Calculated properties

r²SCAN+D3(BJ)-ATM run on ordered Mg2SI1.5Br0.5 (Cm, no. 8) (remark: doubtful) finished: average electron effective mass = 0.44 m_0
optPBE-vdW run on Ga2Al4Sb3As3 (P3m1) finished: formation energy = -0.31 eV atom⁻¹
SevenNet-0+D3(BJ) (machine-learned potential) run on TaMoReSe6 (Cm, no. 8), +1.5% shear, axes [001] and [010] finished: ΔE vs. the undeformed cell = 0.199 meV atom⁻¹, τ_shear = 0.202 GPa
DFT (PBEsol) run on Mo3P2 (P4/mbm, no. 127) (remark: doubtful: the cell is unstable against strain in DFT) finished: C11 = 203.3 GPa, C12 = 357.2 GPa, C13 = 200.3 GPa, C33 = 332.0 GPa, C44 = 130.1 GPa
MACE-MPA-0 (machine-learned potential) run on Au8Zn2Cd (C2/m, no. 12) finished: formation energy = -0.14 eV atom⁻¹
SevenNet-l3i5 (machine-learned potential) run on LaCoGe (I4_1md, no. 109) (remark: without LO-TO splitting) finished: top zone-centre optical mode = 218 1/cm
hybrid DFT (HSE06) run on In3ScO6 (R-3, no. 148), +1.8% shear, axes [11-20] and [0001] finished: calculated bandgap = 3.40 eV
BEEF-vdW run on TaAu5 (P-62m, no. 189) finished: V/N = 18.1 Å^3/atom
rVV10 run on 2Ha-tantalum(IV) selenide, +1.2% [1-100] uniaxial strain finished: V/N = 23.2 Å^3/atom; vs experiment: unstrained TaSe2 (P63/mmc): volume 21.58 Å³/atom (diffraction)
mBEEF run on ordered TiTa0.5Nb0.5Co2Al2 (Cm, no. 8) finished: D(E) averaged from about 0.4 eV below to about 0.4 eV above EF = 0.612 states/eV per atom
PET-MAD-S 1.6 (machine-learned potential) run on ordered Sr0.5Ca0.5InAlTe4 (P422, no. 89) finished: V/N = 34.6 Å^3/atom
TM run on IrRu7 (Fm-3m, no. 225) finished: D(E) averaged from about 0.2 eV below to about 0.2 eV above EF = 1.001 states/eV per atom
hybrid DFT (HSE06) run on VNiAs (Pnma, no. 62) finished: D(E) averaged from about 0.4 eV below to about 0.4 eV above EF = 0.298 states/eV per atom
PBEsol+DMFT run on NiAgB2Br8 (P-3m1, no. 164) finished: max. long-lived d moment (PM state) = 0.971 μ_B, highest instantaneous on-site magnetic moment of the d electrons = 1.018 μ_B
DFT (r2SCAN) run on CaMgYTaO6 (F-43m, no. 216) (remark: doubtful: two programs disagree under PBEsol) finished: average electron effective mass = 1.02 m_0
r²SCAN+SOC run on B2 iron monoaluminide, +1% [110] uniaxial strain finished: D(E) averaged from about 0.2 eV below to about 0.2 eV above EF = 1.052 states/eV per atom, largest atomic spin magnetic moment = 0.883 μ_B, largest absolute orbital contribution to an atom's magnetic moment = 0.048 μ_B; vs experiment: unstrained FeAl (Pm-3m): ordered moment 0 μB (for Fe)